## monoclinic UTi$_2$O$_6$ (No. 12)
r2SCAN meta-GGA results
net magnetic moment: 0.2 μB/atom

## monoclinic CoFe$_3$PtNi$_3$ (No. 8)
HISS results
net magnetic moment: 1.8 μB/atom

## monoclinic RhCo$_3$Ni$_2$ (No. 6)
HSE06 hybrid DFT results
net magnetic moment: 1.5 μB/atom

## Co$_5$Pt$_4$, film, in (110) orientation,, slab thickness ca. 11 Å, Miller indices {100} in the underlying cubic lattice, Cu substitution at the outermost Co positions
HSE06 hybrid DFT results
net magnetic moment: 1.1 μB/atom

## tetragonal Ni$_4$Mn$_3$Fe (No. 139)
GGA-PBEsol results
net magnetic moment: 2.0 μB/atom

## Cs2K2OsO4 (C2/m)
GGA-PBEsol results
net magnetic moment: 0.2 μB/atom

## tetragonal FeNi$_2$(110) (No. 139), 8.7 Å thick
r²SCAN+rVV10 results
net magnetic moment: 1.5 μB/atom

## ThCr2Si2-type GdIr$_2$Si$_2$(100), 4.0 Å thick
HSE06 hybrid DFT results
remark: not the ground state
net magnetic moment: 1.5 μB/atom

## cubic BaSrTiRuO$_6$ (No. 216)
HSE06 hybrid DFT results
net magnetic moment: 0.2 μB/atom

## rhombohedral La$_2$CoAlO$_6$(11$\bar{2}$0) (No. 148), 5.4 Å thick
HISS results
net magnetic moment: 0.4 μB/atom

## Ru5Ir6Co (Immm), (001) surface, 5.7 Å film
r²SCAN+rVV10 results
remark: doubtful
net magnetic moment: 0.3 μB/atom

## Mn5Fe3Co4Sn2Si2 (I-42m)
r2SCAN meta-GGA results
net magnetic moment: 1.7 μB/atom

## rhombohedral Co$_3$Ni(11$\bar{2}$0) (No. 166), 6.1 Å thick
HSE03 results
net magnetic moment: 1.7 μB/atom

## MnFeGa (I4mm), (110) surface, 9.2 Å film
r2SCAN meta-GGA results
net magnetic moment: 2.2 μB/atom

## tetragonal Ti$_5$CrRh$_4$(110) (No. 123), 8.4 Å thick
GGA-PBEsol results
net magnetic moment: 0.1 μB/atom

## monoclinic Tl$_4$Cr$_2$F$_2$I$_5$Cl (No. 12)
HSE06 hybrid DFT results
net magnetic moment: 0.6 μB/atom

## tetragonal Fe$_3$Co$_2$(001) (No. 139), 7.0 Å thick
r2SCAN meta-GGA results
net magnetic moment: 2.6 μB/atom

## EuCuGa3 (I4mm), (100) surface, 6.3 Å film
GGA-PBEsol results
remark: not the ground state
net magnetic moment: 1.4 μB/atom

## CoNiCuAl3 (P4mm)
DFT-LDA results
net magnetic moment: 0.0 μB/atom

## Mn4PdNi5 (Pmmm)
HSE06 hybrid DFT results
remark: doubtful: it relaxed to a cell whose proportions differ from the given one's by over 8%
net magnetic moment: 2.1 μB/atom

## tetragonal MnNi$_3$(100) (No. 139), 3.5 Å thick
r2SCAN meta-GGA results
net magnetic moment: 1.6 μB/atom

## tetragonal EuNiGe$_3$ (No. 107)
HSE06 hybrid DFT results
net magnetic moment: 1.4 μB/atom
measured: saturation moment per atom 1.4 μB (BaNiSn3-type tetragonal, single crystal, in a saturating field, 1.8 K, single-crystal magnetisation)

## orthorhombic V$_5$MnRu$_6$(010) (No. 65), 18.9 Å thick
GGA-PBEsol results
remark: not the ground state
net magnetic moment: 0.4 μB/atom

## trigonal KV$_2$Cl$_6$ (No. 162)
r2SCAN meta-GGA results
net magnetic moment: 0.6 μB/atom

## orthorhombic LaFeSi$_2$(001) (No. 63), 6.0 Å thick
HSE06 hybrid DFT results
net magnetic moment: 0.6 μB/atom

## tetragonal ScFe$_4$As$_2$ (No. 136)
r2SCAN meta-GGA results
net magnetic moment: 1.5 μB/atom

## Ir3Co4Pt (P4mm), (110) surface, 5.6 Å film
HSE06 hybrid DFT results
net magnetic moment: 1.5 μB/atom

## rhombohedral FeCoNi$_3$(11$\bar{2}$0) (No. 160), 4.9 Å thick
GGA-PBEsol results
net magnetic moment: 1.3 μB/atom

## HfTiVSe6 (Cm), sheet, 2 layers
r²SCAN+D3(BJ) results
net magnetic moment: 0.1 μB/atom

## monoclinic Co$_2$V$_2$O$_7$(010) (No. 12), 4.2 Å thick
r²SCAN+rVV10 results
net magnetic moment: 0.5 μB/atom

## CsMoO3 (P21/m), (110) surface, 8.0 Å film
GGA-PBEsol results
net magnetic moment: 0.2 μB/atom

## La3CeCu2O8 (Amm2, #38)
GGA-PBEsol results
net magnetic moment: 0.0 μB/atom